Calculated properties

Crystal; Space group; System; measured; Method; Remark; Result
Pd2In; R3m; -; -; r2SCAN meta-GGA; -; "density of states within about 0.2 eV of the Fermi level 0.463 states/eV per atom; Drude plasma energy (mean over directions) 6.128 eV; Drude plasma energy (in the basal plane) 6.179 eV; Drude plasma energy (along c) 6.025 eV; resistivity times mean free path, ρλ (mean over directions) 10.37 10⁻¹⁶ Ω m²; resistivity times mean free path, ρλ (in the basal plane) 9.680 10⁻¹⁶ Ω m²"
Cu2PS4; I-42m; -; -; HSE06 hybrid DFT; doubtful: it relaxed to a cell whose proportions differ from the given one's by over 8%; "density of states within about 0.2 eV of the Fermi level 0.583 states/eV per atom; shear modulus (Hill average) 16.72 GPa; Young's modulus (Hill average) 44.77 GPa; elastic constant C11 65.77 GPa; elastic constant C12 32.46 GPa; elastic constant C13 39.63 GPa"
Cu2Zn3; P-3m1; -; -; DFT (PBEsol); -; "density of states within about 0.2 eV of the Fermi level 0.348 states/eV per atom; Drude plasma energy (mean over directions) 8.446 eV; Drude plasma energy (in the basal plane) 8.550 eV; Drude plasma energy (along c) 8.235 eV; resistivity times mean free path, ρλ (mean over directions) 7.468 10⁻¹⁶ Ω m²; resistivity times mean free path, ρλ (in the basal plane) 7.496 10⁻¹⁶ Ω m²"
AgCu5; R32; -; -; optB88-vdW; -; density of states within about 0.2 eV of the Fermi level 0.314 states/eV per atom
Y2GeS; R-3m; -; -; HSE06 hybrid DFT; -; "density of states within about 0.2 eV of the Fermi level 0.164 states/eV per atom; mean Fermi velocity 5.647 10⁵ m/s"
Sc2TaZn6; P6/mmm; -; -; HSE06 hybrid DFT; -; density of states within about 0.2 eV of the Fermi level 0.383 states/eV per atom
RhSn; P63/mmc; -; -; DFT-LDA; -; "density of states within about 0.2 eV of the Fermi level 0.363 states/eV per atom; mean Fermi velocity 7.958 10⁵ m/s"
Cr4N; Cmmm; -; -; HISS; doubtful: it relaxed to a cell whose proportions differ from the given one's by over 8%; density of states within about 0.2 eV of the Fermi level 0.535 states/eV per atom
AuInAg2; P4/mmm; -; -; DFT-LDA; -; density of states within about 0.2 eV of the Fermi level 0.274 states/eV per atom
Pt2Si3; P63/mmc; -; -; HSE06 hybrid DFT; -; density of states within about 0.2 eV of the Fermi level 0.215 states/eV per atom
VO; P4/nmm; -; -; MN12-SX; -; "density of states within about 0.2 eV of the Fermi level 0.377 states/eV per atom; mean Fermi velocity 6.735 10⁵ m/s"
W3TiC4; Pmm2; -; -; HSE06 hybrid DFT; -; density of states within about 0.2 eV of the Fermi level 0.361 states/eV per atom
MoSi2-type Au2Al; -; (110) biaxial strain, ε_∥ = +3%, ε_⊥ = 0; -; mBEEF; -; "density of states within about 0.2 eV of the Fermi level 0.230 states/eV per atom; mean Fermi velocity 12.07 10⁵ m/s; energy relative to the unstrained cell 28.12 meV/atom; mean in-plane stress, positive in tension 8.560 GPa"
NbIrLi; P-62m; in the NbIrZn lattice; -; HSE12s; doubtful; density of states within about 0.2 eV of the Fermi level 0.673 states/eV per atom
Sc2S; P4/nmm; (100)-plane biaxial strain: +0.75%; -; optB88-vdW; -; density of states within about 0.2 eV of the Fermi level 0.817 states/eV per atom
Y2HfTi3Ir4; C222; -; -; DFT-LDA; -; density of states within about 0.2 eV of the Fermi level 0.978 states/eV per atom
PbGe; Pmm2; in the SnGe lattice; -; r2SCAN meta-GGA; -; density of states within about 0.2 eV of the Fermi level 0.167 states/eV per atom
RuRh2Ag; P4/mmm; -; -; HSE06 hybrid DFT; -; "density of states within about 0.2 eV of the Fermi level 0.681 states/eV per atom; mean Fermi velocity 5.984 10⁵ m/s"
rock-salt CdSe; -; (001) biaxial strain, ε_∥ = +2%, ε_⊥ = 0; -; r2SCAN meta-GGA; -; "density of states within about 0.2 eV of the Fermi level 0.168 states/eV per atom; mean Fermi velocity 2.989 10⁵ m/s; energy relative to the unstrained cell 8.677 meV/atom; mean in-plane stress, positive in tension 2.849 GPa"
2H-TaS2; P63/mmc; +3% uniaxial strain along [11-20]; -; HSE06+D3(BJ); -; "density of states within about 0.2 eV of the Fermi level 0.589 states/eV per atom; energy relative to the unstrained cell 9.196 meV/atom; uniaxial stress, positive in tension 5.476 GPa"
BaCuSn3; I4mm; (100)-plane biaxial strain: -0.5%; -; HSE06 hybrid DFT; -; "density of states within about 0.2 eV of the Fermi level 0.234 states/eV per atom; energy relative to the unstrained cell -2.218 meV/atom; mean in-plane stress, positive in tension 0.546 GPa"
WPt5; R32; -; -; TASK; -; density of states within about 0.2 eV of the Fermi level 0.781 states/eV per atom
CoCuSn8; C222; in the CuPtSn8 lattice; -; optPBE-vdW; -; density of states within about 0.2 eV of the Fermi level 0.474 states/eV per atom
L12 Fe3Pt; -; -; ordered moment = 2.7 μB (for Fe); DFT (PBEsol); -; "density of states within about 0.2 eV of the Fermi level 1.181 states/eV per atom; mean Fermi velocity 3.118 10⁵ m/s; spin polarisation near the Fermi level -33.55 %; largest spin moment on one atom 2.617 μB"